According to MS-B86bl, K2 Rb1 S4 W1 (I$\bar{4}$2m, tetragonal) has a density of states N(E) averaged over approximately E$_F$ ± 0.4 eV of 0.592 states/eV per atom.
According to r²SCAN+SOC, In1 Lu1 Mg2 Y2 (P$\bar{3}$m1, trigonal) (under biaxial strain of -1.5% in the (0001) plane) has a volume per atom of 25.6 Å3/atom.
According to PBEsol, Ag3 Bi1 K3 P1 (R3m, rhombohedral) has an E$_{form}$ of -0.26 eV/atom.
According to HSE06, LaCr2Si2C (P4/mmm) (-1% uniaxial strain along [001]) has a softest optical mode frequency at q = 0 (negative if unstable) of 170.9 cm-1.
According to revTPSS, L10 VIr has a volume per atom of 13.5 Å3/atom. As measured, it has a volume of 13.79 Å³/atom (diffraction).
According to PBEsol, Hg4 Mg1 S4 Se1 (R3m, rhombohedral) (under biaxial strain of -0.8% in the (0001) plane) has a volume per atom of 25.3 Å3/atom.
At the HSE06 level, C3 O1 Zr4 (Cmmm, orthorhombic) (cell parameters taken from Ti$_4$C$_3$O) shows a density of states N(E) averaged over approximately E$_F$ ± 0.2 eV of 0.162 states/eV per atom.
At the PBEsol level, Li3VS3Se (R3m) shows a frequency of the highest optical mode at Γ in the computed cell of 520.5 cm-1.
According to PET-OMat-S (machine-learned potential), Y2Sc3In2N7 (R3m) (-3% biaxial strain in the (0001) plane) has a volume per atom of 12.3 Å3/atom.
According to HSE06, Cu1 Hf2 N1 Zr1 (P4/mmm, tetragonal) has a bulk modulus B$_0$ of 164 GPa.
According to PBEsol, Ag1 La1 Si1 (I4$_1$md, tetragonal) (under biaxial strain of -2.4% in the (001) plane) (remark: without LO-TO splitting) has a highest phonon wavenumber at q = 0 (without LO–TO splitting) of 319 cm-1.
At the optB88-vdW level, Ba1 O10 Si2 Sr5 (Fmm2, orthorhombic) (remark: doubtful: it includes the strain energy of another functional's geometry) shows an energy of mixing ΔE$_{mix}$ (reference states: Ba$_3$SiO$_5$ and Sr$_3$SiO$_5$, both in space group I4/mcm) of 21.43 meV per atom.
According to PBEsol, CaY2TiO6 (R3) has a bulk modulus B$_0$ of 137 GPa.
According to vdW-DF-cx, Cl6 Cu2 In1 Tl1 (R$\bar{3}$, rhombohedral) has a volume per atom of 27.3 Å3/atom.
At the HSE06+D3 level, Br5 I1 Li2 Te1 (Cm, monoclinic) (uniaxial [100] strain of +2%) shows a volume per atom of 30.2 Å3/atom.
At the HSE06 level, ReNCl4 (I4) shows a computed E$_{gap}$ of 1.90 eV.
At the LDA (VWN) level, Bi1 I2 O2 Y1 (P4mm, tetragonal) shows an orientationally averaged effective hole mass (harmonic average) of 0.618 m_0.
According to MACE-MPA-0 (machine-learned potential), Al1 Cu1 Pt1 Ti1 (F$\bar{4}$3m, cubic) has a volume per atom of 14.6 Å3/atom.
According to PBEsol, BaCaOSe (P63mc) has a m$_e$* of 0.32 m_0.
At the PBEsol level, SrCa2Ga4 (Immm) (+2.4% biaxial strain in the (001) plane) shows a volume per atom of 26.2 Å3/atom.
At the rSCAN level, Mg3BN3 (P4/mmm) (started as P4/mmm) shows a m$_e$* of 0.30 m_0.
According to rev-vdW-DF2, As4 Ca4 Cd1 Zn1 (Cm, monoclinic) has a m$_e$* of 0.12 m_0.
At the PBEsol level, chalcopyrite-type CuPN$_2$ shows a static k value of 11.1.
At the r²SCAN+D3(BJ) level, H2InCl5 (P1) shows a m$_e$* of 0.81 m_0.